Simulation summary

(010)-oriented NiScLaS₃ surface (space group P2₁/m), 9.3 Å slab by PET-OMat-S (machine-learned potential) → surface energy 0.88 J/m2
Ga₂GeO₅ (space group C2/c) by MACE-MPA-0 (machine-learned potential) → Hill shear modulus 58.27 GPa, polycrystalline Young's modulus (Hill) 154.2 GPa, ν_H 0.323, longitudinal wave speed c_L in a polycrystal 6.480 km/s, transverse wave speed c_T in a polycrystalline solid 3.316 km/s, Debye temperature from elastic constants 490.8 K
Al₈RhCo₅Mn₂ (space group I4/mmm) by DFT (PBEsol) → density of states N(E) averaged over approximately E_F ± 0.4 eV 0.506 states/eV per atom, spin polarization near the Fermi level -22.16 %, maximum spin magnetic moment on a single atom 1.942 μ_B, mixing energy relative to MnCo₃Al₄ and MnRh₃Al₄ in the P4/mmm structure 8.911 meV atom⁻¹
V₉Te₅Se₃ (space group P1) by BEEF-vdW (remark: doubtful: it includes the strain energy of another functional's geometry) → E_f -0.37 eV per atom
GaZn₂Ru₄Ge (space group P4/mmm), neutral antisite germanium on the ruthenium sublattice, 32-site supercell by AM05 → density of states N(E) averaged over approximately E_F ± 0.4 eV 0.875 states/eV per atom
Ba2AuGa3Al4 (space group P-4m2) by DFT (PBEsol) → density of states N(E) averaged over approximately E_F ± 0.4 eV 0.343 states/eV per atom
GaPdMg, thin film exposing the (101̄0) face, ca. 8 Å thick, in the ordered crystal's own setting, outermost Ga sites occupied by Y by HSE06 hybrid DFT → vacuum work function 3.52 eV
TeAsCl (space group P3m1) by r2SCAN+D3(BJ) → cell volume per atom 26.7 Å³ per atom
AgRuY₂C (space group P4/mmm), boron atom occupying a carbon lattice site, 1 out of 6 by SOGGA11 → density of states N(E) averaged over approximately E_F ± 0.4 eV 0.506 states/eV per atom
Cu₂Pd₆Fe (space group Fmmm) by DFT (PBEsol) → density of states N(E) averaged over approximately E_F ± 0.4 eV 0.818 states/eV per atom, spin polarization near the Fermi level -24.86 %, maximum spin magnetic moment on a single atom 3.248 μ_B
(100)-oriented Ba₂HgSbBi surface (space group Cmc2₁), 7.4 Å slab by r2SCAN+D4+SOC (remark: doubtful: it includes the strain energy of another functional's geometry) → surface energy 0.63 J/m2
(100)-oriented Al₃Mn surface (space group P4₂/mnm), 15.5 Å slab by HSE06 hybrid DFT → density of states N(E) averaged over approximately E_F ± 0.2 eV 0.260 states/eV per atom, spin polarization near the Fermi level 17.65 %, maximum spin magnetic moment on a single atom 4.237 μ_B
CrTi₃CN₃ (space group R3m) by HSE06 hybrid DFT → maximum spin magnetic moment on a single atom 2.442 μ_B
Na2MoO4 (space group Fddd), Nb substituting for Mo, 1 in 4 by DFT (PBEsol) → total spin magnetic moment of the cell 1 μ_B, maximum spin magnetic moment on a single atom 0.198 μ_B
In₆Pd₆Ca (space group C2/m), neutral antisite palladium on the indium sublattice (14-fold site), 26-atom simulation cell, with respect to the elemental phases by WC (remark: doubtful: it includes the strain energy of another functional's geometry) → E_f 0.61 eV
Ba2SiO4 (space group P21/m) by HSE06 hybrid DFT → a-axis lattice constant 5.839 Å, b-axis length 5.724 Å, c lattice constant 7.783 Å, calculated density 4.810 g/cm³, mean nearest-neighbour distance 1.924 Å, angle between the a and c axes of the conventional cell 103.2 degrees [measured: Ba2SiO4 (Pnma): density = 5.4 g/cm³]
BaZn2 (space group Imma), Sr substituting for Ba, 1 in 8 by HSE06 hybrid DFT → density of states N(E) averaged over approximately E_F ± 0.4 eV 0.579 states/eV per atom
GeSi5 (space group P2/c), (001) surface, 12.3 Å film, hydrogen-capped by mTASK (remark: doubtful: the cells may differ in a second way, such as a distortion that only some of them made, so their differences needn't come from the stated change) → CBM depth below vacuum 3.25 eV
Nb₃B₄ (space group Immm) by r2SCAN meta-GGA → a-axis lattice constant 3.143 Å, b-axis length 3.305 Å, c lattice constant 14.09 Å, calculated density 7.303 g/cm³, mean nearest-neighbour distance 2.071 Å, average distance from Nb to its 7 nearest neighbors 2.429 Å [measured: a = 3.137, b = 3.305, c = 14.82 Å (diffraction, on the paper's own axes), density = 7.33 g/cm³ (D7b, orthorhombic)]
AlAuSc (space group P6̄2c) by HISS → cell volume per atom 18.4 Å³ per atom
Ga₄NAs₂Sb (space group I4̄), tellurium atom occupying an antimony lattice site, 1 out of 4 by r2SCAN meta-GGA → a-axis lattice constant 5.538 Å, c lattice constant 10.83 Å, mean dopant-site bond length (CN = 4) 2.671 Å, per-atom volume change ΔV/V_0 0.566 %
GaIn₆P₄As₃ (space group Cm), sulfur atom occupying an arsenic lattice site (next to 4 In), 1 out of 9 by HSE06 hybrid DFT → calculated widest band gap in the vicinity of the Fermi level 0.376 eV, calculated highest occupied to lowest unoccupied eigenvalue gap 0.000 eV
Nb6CN2 (space group P-31m), (10-10) surface, 4.6 Å film by r2SCAN meta-GGA → mean nearest-neighbour distance 2.059 Å, slab thickness d between the centres of the outermost atoms 2.955 Å, minimum distance between any two atoms 2.013 Å
(100)-oriented Ru₂LaGe₂ surface (space group I4/mmm), 6.4 Å slab by HSE12s → density of states N(E) averaged over approximately E_F ± 0.2 eV 0.477 states/eV per atom